Task: estimate the GGA-PBEsol result for Cu substituting for Ag (9-fold site) in Ag5O6I in R-3c (1 in 10).
Answer: calculated widest gap near the Fermi level 0.239 eV and calculated gap between filled and empty levels 0.000 eV
Experiment gives undoped Ag5O6I (R-3c) a band gap of 1.4 eV (optical).

Q: What does r²SCAN give for Sn<sub>3</sub>Ge<sub>2</sub>SiN<sub>8</sub> in Pm, #6?
A: The calculated widest gap near the Fermi level is 1.457 eV and the calculated gap between filled and empty levels is 1.457 eV.

Q: What does r²SCAN give for N substituting for O (3-fold site) in NaBiTi2O6 in C2/m (1 in 18)?
A: The calculated widest gap near the Fermi level is 2.155 eV and the calculated gap between filled and empty levels is 0.326 eV.
Measurements on undoped NaBiTi2O6 (alloy, R3c) find a band gap of 3.26 eV (diffuse reflectance).

Q: What does mBJ give for Al substituting for Si (site 3 of 15) in GeSi15 in Cm (1 in 45)?
A: The calculated widest gap near the Fermi level is 0.857 eV and the calculated gap between filled and empty levels is 0.000 eV.